Calculated properties

compound & space group & system & expt. & method & remark & result \\
\hline
rhombohedral Zn2AsI & R3m, rhombohedral & - & - & PET-OMat-S (machine-learned potential) & doubtful: it relaxed to a cell whose proportions differ from the given one's by over 8%; without LO-TO splitting & highest-frequency Γ mode without LO–TO splitting 253 cm-1 \\
trigonal Al2GaPAs2 & P3m1, trigonal & under uniaxial strain of +0.5% in the [0001] direction & - & GLLB-SC & - & calculated energy gap 2.21 eV \\
EuGeN2 & P3m1 & +1.2% uniaxial strain along [1-100] & - & GGA-PBEsol & doubtful & N(E) within ~0.2 eV of E_F 0.862 states/eV per atom; spin polarization P close to the Fermi level 87.33 % \\
tetragonal MnVP & P4/nmm, tetragonal & under biaxial strain of +3% in the (110) plane & - & GGA-PBE & doubtful & N(E) within ~0.2 eV of E_F 0.820 states/eV per atom; spin polarization P close to the Fermi level -27.19 %; maximum spin magnetic moment on a single atom 1.650 Bohr magnetons; strain energy E_s 29.25 meV atom⁻¹; mean in-plane stress (negative in compression) 12.09 GPa \\
MoWO6 & P4mm & +1.2% biaxial strain in the (110) plane & - & HSE06@PBE & doubtful: the cells may differ in a second way, such as a distortion that only some of them made, so their differences needn't come from the stated change & calculated energy gap 1.41 eV \\
hexagonal GaInSSe & P-6m2, hexagonal & +1.5% biaxial strain parallel to (0001), zero out-of-plane strain & - & r2SCAN+D4 & - & strain energy E_s 4.012 meV atom⁻¹; mean in-plane stress (negative in compression) 1.621 GPa \\
rhombohedral Mg4S2SeTe & R3m, rhombohedral & - & - & GGA-PBEsol & - & cell volume per atom 26.5 A^3/atom \\
B2 CuTi & Pm-3m, cubic & - & - & DFT-LDA & - & N(E) within ~0.2 eV of E_F 1.089 states/eV per atom; Fermi velocity averaged over the Fermi surface 2.638 10⁵ m/s; spin polarization P close to the Fermi level -3.63 %; maximum spin magnetic moment on a single atom 0.658 Bohr magnetons \\
CrFePtAu & Pmm2 & - & - & DFT-LDA & - & N(E) within ~0.4 eV of E_F 0.907 states/eV per atom; maximum spin magnetic moment on a single atom 2.700 Bohr magnetons \\
tetragonal CrCuTe2 & P-4m2, tetragonal & under uniaxial strain of +2% in the [100] direction & - & r2SCAN+rVV10 & - & N(E) within ~0.2 eV of E_F 0.450 states/eV per atom; spin polarization P close to the Fermi level 99.28 %; maximum spin magnetic moment on a single atom 3.494 Bohr magnetons \\
tetragonal Fe2In2CSe & P4mm, tetragonal & - & - & DFT-LDA & doubtful: it includes the strain energy of another functional's geometry & formation energy 0.08 eV per atom \\
face-centered cubic Ir & - & - & shear modulus = 210 GPa (fcc, 298 K, annealed), Young's modulus = 517 GPa (polycrystal, annealed), C11 = 590 GPa (fcc), C12 = 242 GPa (single crystal, 300 K) & SCAN & - & N(E) within ~0.2 eV of E_F 0.767 states/eV per atom; Fermi velocity averaged over the Fermi surface 9.030 10⁵ m/s; Hill shear modulus 269.8 GPa; aggregate Young's modulus Y (VRH) 663.0 GPa; elastic stiffness c11 721.4 GPa; elastic stiffness c12 250.6 GPa \\
rhombohedral ZnCdS2 & R3m, rhombohedral & under biaxial strain of -1.5% in the (10-10) plane & - & GGA-PBEsol & - & calculated energy gap 1.27 eV \\
rhombohedral Pb4Sb2S5Te2 & R-3m, rhombohedral & -2.4% strain along [1-100], no Poisson relaxation & - & vdW-DF-cx & doubtful: the gap is so narrow that the bands may be inverted & directional harmonic mean hole mass ⟨1/m_h*⟩⁻¹ 0.083 m_e \\
AlNbCo6 & P4/mmm & - & - & r²SCAN & - & net magnetic moment μ 0.71 μB/atom \\
B2 MnPd & Pm-3m, cubic & - & MnPd (CuAuI type, P4/mmm): ordered moment = 4.4 μB (for Mn, 298 K, neutron diffraction) & SCAN & - & maximum spin magnetic moment on a single atom 4.005 Bohr magnetons \\
tetragonal Ti2PbSrO6 & P4/mmm, tetragonal & - & - & AM05 & - & cell volume per atom 12.1 A^3/atom \\
orthorhombic Zr2PbBaO6 & Pmm2, orthorhombic & - & - & TPSS & doubtful: it includes the strain energy of another functional's geometry & formation energy -2.94 eV per atom \\
tetragonal Zr2SnCGe2 & I-4m2, tetragonal & -4.5% biaxial strain parallel to (001), zero out-of-plane strain & - & r²SCAN & - & nearest-neighbor distance averaged over all atoms 2.335 Å; minimum first-shell distance around Ge 2.529 Å; maximum distance from Ge to its first-shell neighbors 2.632 Å \\
trigonal GaInCu2O4 & P-3m1, trigonal & under uniaxial strain of -1% in the [0001] direction & - & GGA-PBEsol & - & cell volume per atom 12.3 A^3/atom \\
CuAu-ordered AlGaAs2 & P-4m2 & -3% biaxial strain in the (110) plane & - & r²SCAN & - & calculated energy gap 1.41 eV \\
cubic TiEuO3 & - & - & TiEuO3 (perovskite, slightly tetragonal at low temperature, I4/mcm): saturation moment per atom = 1.346 μB (powder, SQUID magnetometry) & LDA (VWN) & - & net magnetic moment μ 1.37 μB/atom \\
WHfO4 & Cmmm & on the lattice of WTiO4 & - & GGA-PBE & - & N(E) within ~0.2 eV of E_F 0.572 states/eV per atom \\
trigonal SnGeSi2O8 & P3, trigonal & under biaxial strain of +2.4% in the (0001) plane & - & r²SCAN & - & lattice constant a 5.317 Å; c lattice constant 9.084 Å; mass density 2.804 g/cm^3; nearest-neighbor distance averaged over all atoms 1.649 Å; minimum first-shell distance around Ge 1.719 Å; maximum distance from Ge to its first-shell neighbors 1.735 Å \\